## Co$_2$SSe (space group No. 115)
PBEsol results
density of states within about 0.4 eV of the Fermi level: 1.013 states/eV per atom

## GaIn$_2$ (space group No. 164)
PBEsol results
density: 7.137 g/cm³
mean distance to the nearest neighbour: 3.128 Å
lattice constant a: 3.192 Å
lattice constant c: 7.894 Å
mean distance from the In site to its 12 nearest neighbours: 3.224 Å

## S$_3$SeSn$_4$ (space group No. 166)
PBEsol results
density: 5.546 g/cm³
mean distance to the nearest neighbour: 2.887 Å
lattice constant a: 4.099 Å
lattice constant c: 40.12 Å
mean distance from the Sn site to its 6 nearest neighbours: 2.898 Å

## AlCNbTi (space group No. 164), +3.6% uniaxial strain along [0001]
PBEsol results
density of states within about 0.2 eV of the Fermi level: 0.306 states/eV per atom

## AlAs$_2$Ga (space group No. 115), on the lattice of AlGaP2
LDA results
hole mass (harmonic mean over directions): 0.201 m_e

## Co$_2$Ni$_2$RuSi$_{10}$ (space group No. 107)
SevenNet-0 (machine-learned potential) results
formation energy: -0.43 eV per atom

## BiSbV$_3$ (space group No. 166)
PBEsol results
density of states within about 0.2 eV of the Fermi level: 1.083 states/eV per atom

## InMnO2 (space group Pna21)
r2SCAN results
largest spin moment on one atom: 4.440 μB

## Ho2Mn12P7 (space group P-6)
PBE results
formation energy: -0.71 eV per atom

## N$_2$TaTi (space group No. 44)
r2SCAN results
density: 10.39 g/cm³
mean distance to the nearest neighbour: 2.161 Å
lattice constant a: 2.915 Å
lattice constant b: 11.14 Å
lattice constant c: 5.053 Å
mean distance from the Ti site to its 6 nearest neighbours: 2.187 Å

## InN$_2$Sc (space group No. 187), +2.4% uniaxial strain along [0001]
PBEsol results
lowest optical phonon at the zone centre (negative if imaginary): -51.10 cm⁻¹

## Sr2AlBiO6 (space group P4/mmm)
PBEsol results
volume: 12.9 Å³ per atom

## hafnia (space group No. 29)
PBEsol results
remark: without LO-TO splitting
highest zone-center phonon: 736 cm⁻¹
experiment: HfO2 (P21/c): highest zone-centre phonon 773 cm⁻¹ (Raman scattering)

## thallium monoselenide (space group No. 140)
PBE results
calculated band gap: 0.00 eV
experiment: TlSe (tetragonal, I4/mcm): band gap 0.75 eV

## Hf2Pt2S7Se (space group Cm), on the lattice of Hf2Sn2S7Se
PBE0 results
calculated smallest direct gap: 2.533 eV

## Cd2Al3GaS8 (space group C2)
revTPSS results
calculated band gap: 2.80 eV